{"formula": "L1₀-ordered AgAu", "xc": "SCAN", "density of states within about 0.4 eV of the Fermi level [states/eV per atom]": 0.251, "energy of mixing from Au and Ag in the Fm-3m structure [meV/atom]": -92.27}
{"formula": "MnCoP", "sg": "Pnma", "case": "(010) surface, 5.1 Å film", "xc": "PBEsol", "largest spin moment on one atom [μB]": 3.112}
{"formula": "hexagonal ordered Si0.5Ge0.5", "sg": "P-6m2, hexagonal", "case": "point defect Sb_{Ge}, (0001)-oriented, in-plane biaxial strain of +0.8%, 1 of 18 sites doped", "xc": "PBEsol", "lattice constant a [Å]": 3.938, "lattice constant c [Å]": 6.461, "mean distance from the doped site to its 4 nearest neighbours [Å]": 2.600, "change in volume per atom [%]": 0.560}
{"formula": "La2GeI2", "sg": "C2/m", "lab value": "La2GeI2 (P-3m1): volume 37.29 Å³/atom (diffraction)", "xc": "PET-OMAD-S+D3(BJ) (machine-learned potential)", "volume [Å³ per atom]": 33.7}